According to DFT (PBE), chlorargyrite (AgCl) ((111) biaxial strain, ε = -2%) has a V/N of 21.8 Å^3/atom. Experiment gives unstrained AgCl (Fm-3m) a volume of 21.33 Å³/atom (diffraction).
According to PBE+D3(BJ), ordered InTe0.25Se0.375S0.375 (space group P3m1) has a V/N of 29.1 Å^3/atom.
At the DFT (PBEsol) level, hexagonal CdTe shows a directionally averaged hole effective mass (harmonic mean) of 0.168 m_0. Experiment gives CdTe (F-43m) a hole mass of 0.72 mₑ (of the heavy hole).
According to PBE0, ScTaO4 (scandium tantalum oxide) (space group Cmmm) ((001) biaxial strain, ε = -2.4%) has a calculated lowest direct bandgap of 4.886 eV.